Simulation summary

| formula | symmetry | observed | method | remark | result |
|---|---|---|---|---|---|
| L21 Ni2VGa | - | - | revTPSS | - | formation energy -0.34 eV per atom |
| m-lithium metazirconate | - | a = 5.422, b = 9.022, c = 5.419 Å (neutron powder diffraction, on the paper's own axes) | revPBE+D3 | - | lattice constant a 5.252 Å; lattice constant b 9.015 Å; lattice constant c 5.321 Å; cell angle β 110.69 degrees |
| barium sulphate | Pnma, No. 62 | formation enthalpy = -1473.2 kJ/mol (298 K) | revPBE | - | formation energy -2.08 eV per atom |
| anti-ReO3 cuprous nitride | - | - | HSEsol | the highest polar mode's | TO phonon at Γ 692 cm⁻¹ |
| hcp gadolinium metal | - | saturation moment per atom = 7.55 μB (0 K) | r2SCAN meta-GGA | - | net magnetic moment 7.93 μB per atom |
| Tl2Hg3Te4 | C2/c, No. 15 | optical gap = 0.9 eV (at an unstated temperature) | B3LYP | it relaxed far from the starting structure | theoretical least direct gap 2.51 eV |
| copper(II) aluminate | Fd-3m, No. 227 | - | DFT-LDA | - | spin moment of Cu 0.61 μB |
| thallium arsenic selenide | R3m, No. 160 | - | r²SCAN, corrected for spin-orbit coupling | - | formation energy -0.33 eV per atom |